PW91 gives B1 silver monobromide (+1% biaxial strain parallel to (111)) (remark: without LO-TO splitting) a highest optical phonon frequency at Γ of 70 cm^-1. In the lab, unstrained AgBr (Fm-3m) shows a highest zone-centre phonon of 79 cm⁻¹ (290 K, far-infrared reflection). DFT-PBE predicts that sodium ferrite in C2/m, no. 12 (+1.5% biaxial strain in (001), no Poisson relaxation) has an average distance from each atom to its closest neighbor of 2.147 Å, a shortest O–neighbor distance in the first coordination shell of 2.059 Å and a first-shell O bond distance (max.) of 2.126 Å. DFT-PBE predicts that Ta2WN3 in P-6 (-1.5% uniaxial strain along [0001]) has an average volume per atom of 11 Å³ per atom. PW91 predicts that cubic SrVO3 in Pm-3m (-0.5% biaxial strain in the (111) plane) has a total magnetic moment per atom of 0.0 μB/atom. DFT-PBEsol predicts that MnCu in R-3m (remark: doubtful) has an average volume per atom of 11 Å³ per atom. DFT-PBE gives W3GeSi5 in Cm, no. 8 ([001], [010] shear strain component = +3%) an average distance from each atom to its closest neighbor of 2.600 Å, a shortest Si–neighbor distance in the first coordination shell of 2.588 Å and a first-shell Si bond distance (max.) of 2.724 Å. TASK predicts that Sn2Ge2SeS2Te in Pm, no. 6 (+1.6% uniaxial strain parallel to [001]) has a theoretical electronic band gap of 0.8 eV. SevenNet-0 (machine-learned potential) gives HfSnSe4 in R-3m, no. 166 an average volume per atom of 25 Å³ per atom. PET-OMat-S (machine-learned potential) gives PtPdFe2 in Pmmm, no. 47 an average volume per atom of 14 Å³ per atom. DFT-PBEsol predicts that VF2 in P42/mnm (+0.5% biaxial strain in the (001) plane) has a total magnetic moment per atom of 1.0 μB/atom. DFT (r2SCAN) predicts that half-Heusler TiPtSn in F-43m (+1.5% biaxial strain in the (001) plane) has an average volume per atom of 20 Å³ per atom. In experiments on unstrained TiPtSn (F-43m), the volume is 19.48 Å³/atom (diffraction). PET-OMAD-S (machine-learned potential) gives NiCoB2 in P21/m, no. 11 (-0.5% uniaxial strain parallel to [100]) an average volume per atom of 8 Å³ per atom. DFT-PBEsol predicts that Al2RuFeO6 in R3, no. 146 (+2.25% biaxial strain parallel to (0001)) (remark: doubtful) has a near-Fermi-level density of states (DOS, window half-width ≈ 0.2 eV) of 0.777 states/eV per atom, a spin polarization near the Fermi level of -4.08 %, a highest spin magnetic moment among all atomic sites of 3.531 Bohr magnetons, a ΔE vs. the undeformed cell of 10.97 meV/atom and an average in-plane normal stress (+ tensile, − compressive) of 8.563 GPa. DFT (r2SCAN) gives Au2Cu2InSb in I4mm, no. 107 an average volume per atom of 18 Å³ per atom. DFT-PBE predicts that Ba2HfO4 in I4/mmm, no. 139 (under 4 GPa pressure) has an average volume per atom of 17 Å³ per atom. MACE-MPA-0 (machine-learned potential) predicts that TaNbCo3Cu3 in P-6m2, no. 187 (-1.2% biaxial strain parallel to (11-20)) has an average volume per atom of 12 Å³ per atom. MACE-MPA-0+D3(BJ) (machine-learned potential) predicts that Mg2SnS3 in Immm, no. 71 has a formation energy per atom of -1.2 eV atom⁻¹. MEAM (force field) gives FeCo7 in P-6m2, no. 187 (-0.8% biaxial strain parallel to (0001)) an average volume per atom of 11 Å³ per atom. DFT (r2SCAN) gives dipalladium silicide in Pnnm, no. 58 a near-Fermi-level density of states (DOS, window half-width ≈ 0.4 eV) of 0.410 states/eV per atom. MACE-MPA-0 (machine-learned potential) predicts that Lu2TaNbO8 in P2, no. 3 has a G_VRH of 55.25 GPa, a Young's modulus E in the Hill approximation of 143.1 GPa, a ν_VRH of 0.295, a polycrystalline P-wave velocity of 4.697 km s⁻¹, a transverse sound velocity v_t of the polycrystalline aggregate of 2.534 km s⁻¹ and an elastic Debye temperature θ_D of 366.9 K. WC gives Ga2PSb in P-4m2 (+2.4% biaxial strain in the (001) plane) a theoretical electronic band gap of 0.0 eV. DFT-PBE predicts that YAl3O6 in C2/m, no. 12 (+1.5% biaxial strain parallel to (001)) has an average volume per atom of 12 Å³ per atom. DFT-PBEsol predicts that HfCoNi2Si4 in Pm (+1% uniaxial strain along [100]) has a lattice parameter a of 5.304 Å, a b-axis lattice constant of 3.650 Å, a lattice parameter c of 5.440 Å, a crystal density of 7.532 g/cm^3, an average distance from each atom to its closest neighbor of 2.320 Å and a shortest Co–neighbor distance in the first coordination shell of 2.192 Å. PBE+D3(BJ) gives WSSe in P-6m2, no. 187 an average volume per atom of 19 Å³ per atom. DFT-PBE predicts that CoFe in P-6m2, no. 187 (remark: doubtful: it includes the strain energy of another functional's geometry) has a formation energy per atom of 0.2 eV atom⁻¹. r2SCAN+rVV10 predicts that SnGe4S2Se3 in R3m, no. 160 (remark: doubtful) has an orientationally averaged effective hole mass (harmonic average) of 0.177 mₑ. DFT (r2SCAN) gives Cs2KCoO3 in P21/c, no. 14 a total magnetic moment per atom of 0.0 μB/atom. PBE+D3(BJ) gives boron orthophosphate in I222, no. 23 (-1.5% uniaxial strain parallel to [100]) an average volume per atom of 12 Å³ per atom. As measured, unstrained BPO4 (P3121) has a volume of 9.48 Å³/atom (diffraction). rSCAN gives La3ReO8 in Cmcm, no. 63 a theoretical electronic band gap of 2.0 eV. DFT-PBEsol predicts that Zn2SSe in Cm has a formation energy per atom of -0.7 eV atom⁻¹. DFT-PBE predicts that InTiO3 in Pm-3m (on the lattice of LaTiO3) has an average distance from each atom to its closest neighbor of 2.141 Å and a ⟨d_NN⟩ (In site, 12-fold coordination) of 2.797 Å. DFT (r2SCAN) predicts that Ba2PbSnO6 in P4/mmm, no. 123 (-1% uniaxial strain parallel to [110]) has an average volume per atom of 15 Å³ per atom.